First-principles data

Experiment gives K2PbO3 (P63/mcm) a volume of 15.87 Å³/atom (diffraction). Calculations on potassium metaplumbate (K2PbO3) (space group Cmc21) with r2SCAN yield a volume of 18.5 Å³ per atom.

Calculations on stannite Cu2ZnSiTe4 (space group I-42m) with derived from HSE06, and from the study of doping limits (r2SCAN, against HSE06's band edges) yield a span between the two doping limits of 0.47 eV.

Calculations on La24ScGa7O48 (space group Cm) with r2SCANh yield a formation energy of -3.42 eV per atom.

With r2SCAN, we obtain for Sc2ZrO (space group Cmmm) a bulk modulus of 101 GPa.

With HSE06 with spin-orbit coupling where it matters, at 300 K, we obtain for In2AlP3 (space group Cc) (carriers: holes) a density-of-states mass of the holes in HSE06 of 0.88 mₑ.

With r2SCAN+rVV10, we obtain for Zn2ScSbO6 (space group R3) a shear modulus of 85 GPa and a Young's modulus of 223 GPa.

With PBEsol, we obtain for Pb6IrO12 (space group R-3) a bulk modulus of 119 GPa.

Calculations on Ra3Y(BO3)3 (space group R-3) with r2SCAN yield a net magnetic moment of 0.00 μB per atom.